According to TASK, monoclinic Cd5BeS3Te3 (Cm, monoclinic) has a calculated energy band gap of 2.08 eV.
At the r2SCAN level, triclinic Ta2Nb2SiP7 (P1, triclinic) shows a calculated energy band gap of 0.00 eV.
At the PBEsol level, rhombohedral MnNi7 (R-3m, rhombohedral) (in the MnPd7 lattice) shows a calculated energy band gap of 0.00 eV.
According to r2SCAN+rVV10, orthorhombic Y2Ni3 (Cmce, orthorhombic) has a calculated energy band gap of 0.00 eV.
According to HISS, 36H-SiC (under biaxial strain of +1% in the (0001) plane, other dimensions fixed) has a calculated energy band gap of 3.20 eV. As measured, unstrained SiC (8H, P63mc) has a band gap of 2.86 eV (indirect, exciton gap).
At the OFR2 level, Ta8Ge (I4/mmm) shows a calculated energy band gap of 0.00 eV.
At the HSE06@PBE level, monoclinic Mg3Cd2Zn3S8 (Cm, monoclinic) (at 12 GPa) shows a calculated energy band gap of 3.31 eV.
According to rev-vdW-DF2, orthorhombic GeH3Cl (Cmc21, orthorhombic) (at 2 GPa) has a calculated energy band gap of 4.30 eV.
According to r2SCAN, cubic MnCo (Pm-3m, cubic) has a calculated energy band gap of 0.00 eV.
At the r2SCAN level, tetragonal In2B3N5 (I-4m2, tetragonal) shows a calculated energy band gap of 0.91 eV.
According to HSE06, trigonal Cd7BeS6Se2 (P3m1, trigonal) ((11-20)-plane biaxial strain: -1%) has a calculated energy band gap of 1.72 eV.
According to HSE06, CsSe3 (P-1) has a calculated energy band gap of 1.55 eV.
According to r2SCAN, Y2FeCoGe4 (C2) (+0.75% biaxial strain in the (001) plane) has a calculated energy band gap of 0.00 eV.
According to HSE12, hexagonal ZrTaGa4 (P6/mmm, hexagonal) (in the ZrScGa4 lattice) has a calculated energy band gap of 0.00 eV.
According to HSE06+D3(BJ), orthorhombic CH2ClI (Pna21, orthorhombic) ((001)-plane biaxial strain: -1%) has a calculated energy band gap of 4.64 eV.
At the HSE06 level, rhombohedral InBiSe2 (R3m, rhombohedral) shows a calculated energy band gap of 0.62 eV.
At the HSE06 level, Pd4Cu2InGa (I4/mmm) shows a calculated energy band gap of 0.00 eV.
At the LDA level, trigonal PbCdSe2 (P3m1, trigonal) (at 6 GPa) shows a calculated energy band gap of 0.66 eV.
At the HSE06+D3(BJ) level, orthorhombic P2S3 (Pnma, orthorhombic) shows a calculated energy band gap of 1.37 eV.
At the PBEsol level, KNiO6I (P312) (+1.2% uniaxial strain along [0001]) shows a calculated energy band gap of 1.25 eV.
According to SCAN, TaNbAu8Ag2 (P4/mmm) has a calculated energy band gap of 0.00 eV.
At the HSE06 level, tetragonal HfNi2As2 (I4/mmm, tetragonal) shows a calculated energy band gap of 0.00 eV.
At the evGW0@PBEsol level, Cd6ZrO8 (Fm-3m) (at 2 GPa) shows a calculated energy band gap of 1.12 eV.
At the PBEsol level, orthorhombic IrIn2BiO8 (Cmmm, orthorhombic) ((001)-plane biaxial strain: +1.6%) shows a calculated energy band gap of 0.00 eV.
At the r2SCAN level, AgGaTe2 (I-42d) (+1.5% biaxial strain in the (001) plane, other dimensions held) shows a calculated energy band gap of 0.62 eV. As measured, unstrained AgGaTe2 (chalcopyrite, I-42d) has a band gap of 1.35 eV.
According to HSE06, tetragonal ZrSiS4 (I41/amd, tetragonal) (at 1 GPa) has a calculated energy band gap of 2.52 eV.
According to HSE06, tetragonal MnFe2Al3 (P4/mmm, tetragonal) (remark: doubtful: it relaxed to a cell whose proportions differ from the given one's by over 8%) has a calculated energy band gap of 0.00 eV.
According to vdW-DF-cx, rhombohedral BaGeF (R-3m, rhombohedral) has a calculated energy band gap of 0.00 eV.
According to DD-r2SCANH, rhombohedral Mg2YAsO6 (R3, rhombohedral) has a calculated energy band gap of 7.04 eV.
At the r2SCAN level, tetragonal V3Si (I-42m, tetragonal) shows a calculated energy band gap of 0.00 eV. Experiment gives V3Si (Pm-3n) a band gap of 0 eV (a metal, no gap).
According to HSE06, cubic Cr3Co (Pm-3n, cubic) has a calculated energy band gap of 0.00 eV.
At the HSE06+D3 level, hexagonal W2MoSe6 (P-6m2, hexagonal) ((0001)-plane biaxial strain: -0.75%) shows a calculated energy band gap of 1.61 eV.